Simulation summary

compound; symmetry; system; method; remark; result; lab value
Ni2PdRuGe4; No. 6; ε_biax = +0.5% in the (001) plane; GGA-PBEsol; -; volume 14 Å³/atom; -
ordered NbW0.5Mo0.5; No. 25; -; GGA-PBEsol; -; density of states within about 0.2 eV of the Fermi level 0.601 states/eV per atom; -
Li5Hg; No. 187; -; PET-OMAD-S (machine-learned potential); -; bulk modulus 18 GPa; -
ordered InAs0.5Sb0.5; No. 156; -; r2SCAN meta-GGA; -; formation energy -0.3 eV/atom; -
ordered Mg0.5Zn0.5SiO3; No. 8; -; PBE0@PBE; -; calculated band gap 6.4 eV; -
YKS2; No. 166; -; MACE-MPA-0+D3(BJ) (machine-learned potential); -; volume 25 Å³/atom; volume 25.54 Å³/atom (293 K, diffraction)
InSb; -; freestanding sheet; PBE+D3(BJ); doubtful: it includes the strain energy of another functional's geometry; formation energy 0.3 eV/atom; -
NbTiC2; No. 166; -; GGA-PBEsol; -; formation energy -0.8 eV/atom; -
GeGaInSe4; No. 119; -; GGA-PBEsol; -; volume 23 Å³/atom; -
Al2GaBN4; No. 1; -; HSE06@PBE; doubtful: the cells may differ in a second way, such as a distortion that only some of them made, so their differences needn't come from the stated change; calculated band gap 3.3 eV; -
CdTe; P6422; +2% uniaxial strain along [0001], other dimensions held; GGA-PBEsol; -; "mean distance to the nearest neighbour 2.861 Å; shortest distance from Te to its first shell of neighbours 2.861 Å; longest distance from Te to its first shell of neighbours 2.861 Å"; -
ReSTe; P-6m2; -; PBE+D3(BJ); -; "density of states within about 0.2 eV of the Fermi level 0.848 states/eV per atom; shear modulus (Hill average) 22.76 GPa; Young's modulus (Hill average) 59.13 GPa; elastic constant C11 94.14 GPa; elastic constant C12 63.11 GPa; elastic constant C13 19.61 GPa"; -
InTe; -; sheet; GGA-PBE; -; electron affinity 4.0 eV; -
KLiS2; P63/mmc; -; SevenNet-0 (machine-learned potential); -; formation energy -0.9 eV/atom; -
Zn4S3Se; Pm; -; DFT-LDA; -; hole mass (harmonic mean over directions) 0.397 m_e; -
Al5CoMoTi; No. 123; -; SevenNet-l3i5 (machine-learned potential); without LO-TO splitting; highest zone-center phonon frequency 373 cm-1; -